Within PET-OMat-S (machine-learned potential), ScB3N4 (Amm2, #38) (Ima2 ordered phase) is found to have a mean atomic volume of 8 Å³/atom.

strontium calcium nitride (SrCaN4) (C2, #5) was studied in DFT-r2SCAN, where its mean atomic volume equals 14 Å³/atom.

Within PET-MAD-S 1.6 (machine-learned potential), cadmium titanium oxide (Cd6TiO8) (Fm-3m, #225) (under 2 GPa) is found to have a mean atomic volume of 13 Å³/atom.

Experiment gives LaSb (Fm-3m) a volume of 34.35 Å³/atom (diffraction). lanthanum antimonide (LaSb) (P4/mmm, #123) was studied in DFT-r2SCAN, where its mean atomic volume equals 31 Å³/atom.

Within DFT-r2SCAN, ScTiCu4In2 intermetallic (P4/mmm, #123) (P4/mmm chemical order, 33% hetero-pairs) is found to have a mean atomic volume of 16 Å³/atom.

Within DFT-PBEsol, Hf3TiAu6 intermetallic (Amm2, #38) is found to have a mean atomic volume of 18 Å³/atom.

Mo7Ru intermetallic (Im-3m, #229) was studied in rMS-RPBEl, where its mean atomic volume equals 15 Å³/atom.

Within DFT-r2SCAN, Sn8GeC7 (P-4, #81) is found to have a mean atomic volume of 21 Å³/atom.

Within DFT-PBEsol, Y5C (R-3m) (-1.2% uniaxial strain along [1-100]) is found to have a mean atomic volume of 27 Å³/atom.

SnGe7Se4Te4 (Pm, #6) was studied in r2SCAN+rVV10, where its mean atomic volume equals 27 Å³/atom.

Ag5Sn2 intermetallic (P-1, #2) ((010) plane strained biaxially by +0.8%) was studied in PET-MAD-S 1.6 (machine-learned potential), where its mean atomic volume equals 20 Å³/atom.

manganese vanadium selenide (MnVSe3) (P21/m, #11) ((001) plane strained biaxially by +0.75%) was studied in r2SCAN+rVV10, where its mean atomic volume equals 21 Å³/atom.

nickel cadmium phosphide (Ni5CdP) (P4/mmm, #123) was studied in HSE12s+SOC, where its mean atomic volume equals 12 Å³/atom.

Within DFT-PBEsol, GaAlSe2 (I4/mcm) (+1.5% biaxial strain in the (001) plane) is found to have a mean atomic volume of 23 Å³/atom.

In4SnC2Te (P-6m2, #187) was studied in PET-MAD-S 1.6 (machine-learned potential), where its mean atomic volume equals 20 Å³/atom.

Within DFT-PBEsol, calcium platinum selenide (CaPtSe3) (P63/mmc, #194) is found to have a mean atomic volume of 24 Å³/atom.